Calculated properties

PBE predicts that In2AlN3 (C2/m) has a volume of 12 Å³/atom. PBE gives ZrNbN₂ (P3m1) a volume of 11 Å³/atom. PBE predicts that LiAlF4 (R-3m) has a volume of 10 Å³/atom. PBE predicts that InSc3Al2N6 (P3m1) has a volume of 13 Å³/atom. PBEsol gives NaSbF6 (Fm-3m) a volume of 18 Å³/atom. When it is measured, the volume is 17.13 Å³/atom (diffraction). CHGNet 0.3.0 (machine-learned potential) predicts that ZrSi₃O₈ (P3) has a volume of 19 Å³/atom. PET-OMat-S+D3(BJ) (machine-learned potential) gives ordered Hg₀.₅Zn₀.₅S (P3m1) (-1.2% biaxial strain parallel to (0001)) a volume of 22 Å³/atom. vdW-DF-C09 predicts that 2H-tungsten diselenide (+1.2% biaxial strain parallel to (0001)) has a volume of 21 Å³/atom. As measured, unstrained WSe2 (P63/mmc) has a volume of 20.26 Å³/atom (diffraction). PET-OMat-S (machine-learned potential) predicts that MnNi2Co (P3m1) has a volume of 11 Å³/atom. PET-OMat-S+D3(BJ) (machine-learned potential) gives KLaO₂ (R-3m) (+3.6% biaxial strain parallel to (10-10)) a volume of 19 Å³/atom. As measured, unstrained KLaO2 (R-3m) has a volume of 18.49 Å³/atom (diffraction). PET-OMat-S (machine-learned potential) gives CaHg₂Sb₂ (I4/mmm) (P = 4 GPa) a volume of 27 Å³/atom. PBEsol predicts that GaN (gallium nitride) (+0.75% biaxial strain parallel to (0001)) has a volume of 11 Å³/atom. When unstrained GaN (P63mc) is measured, the volume is 11.52 Å³/atom (diffraction). revPBE gives Sr₂ZrNbO₆ (P4/mmm) (P = 16 GPa) a volume of 13 Å³/atom. PBE gives ordered Ti₀.₅Hf₀.₅O₂ (Pmma) a volume of 27 Å³/atom. BLYP predicts that L12 AgAu₃ (Pm-3m) (+0.5% biaxial strain parallel to (001)) has a volume of 20 Å³/atom. MACE-MPA-0+D3(BJ) (machine-learned potential) predicts that ordered Hf₀.₂₅Zr₀.₇₅O₂ (P-4m2) (-1.5% biaxial strain parallel to (001)) has a volume of 11 Å³/atom. PET-MAD-S 1.6 (machine-learned potential) gives Zr₃Si₅Ge₈ (Pmm2) a volume of 24 Å³/atom. PET-OMat-S (machine-learned potential) gives Fe₅CoNi₄ (C2/m) a volume of 11 Å³/atom. PET-OMat-S (machine-learned potential) gives BaCd₂P₂ (P-3m1) (+0.8% biaxial strain parallel to (0001)) a volume of 27 Å³/atom. PBEsol gives In2GaAlS6 (P-6m2) a volume of 21 Å³/atom. SevenNet-l3i5 (machine-learned potential) gives alpha-germanium nitride a volume of 13 Å³/atom. PBE gives ordered Ni₂Si₀.₂₅Ge₀.₇₅ (P-6m2) (P = 4 GPa) a volume of 11 Å³/atom. PET-OMAD-S (machine-learned potential) predicts that AuAgIn₆ (R-3m) has a volume of 23 Å³/atom. r2SCAN gives TaNbO5 (P2/m) (+0.5% biaxial strain in the (100) plane) a volume of 12 Å³/atom. PET-OMat-S (machine-learned potential) predicts that ScHf₂Zr (Pmm2) has a volume of 23 Å³/atom. rigid-ion Morse (force field) gives ZnSnO₃ (zinc metastannate) (R3c) (+2% biaxial strain parallel to (0001)) a volume of 11 Å³/atom. PET-OMat-S (machine-learned potential) gives MnFeCo₃Ni₃ (R-3m) a volume of 11 Å³/atom. PBEsol predicts that ordered Mg₀.₅Zn₀.₅O (R-3m) has a volume of 10 Å³/atom. MACE-MPA-0 (machine-learned potential) gives HfWO₄ (Pc) (P = 7.5 GPa) a volume of 11 Å³/atom. MACE-MPA-0 (machine-learned potential) gives Al₂CoCu (P4/mmm) a volume of 12 Å³/atom. MACE-MPA-0 (machine-learned potential) gives B2 ruthenium aluminide (Pm-3m) (-1.2% biaxial strain parallel to (001)) a volume of 13 Å³/atom. When unstrained RuAl (Pm-3m) is measured, the volume is 13.39 Å³/atom (diffraction). PBEsol predicts that ordered Sn₁.₅Ge₀.₅C (P3m1) (-2.4% biaxial strain parallel to (0001)) has a volume of 19 Å³/atom.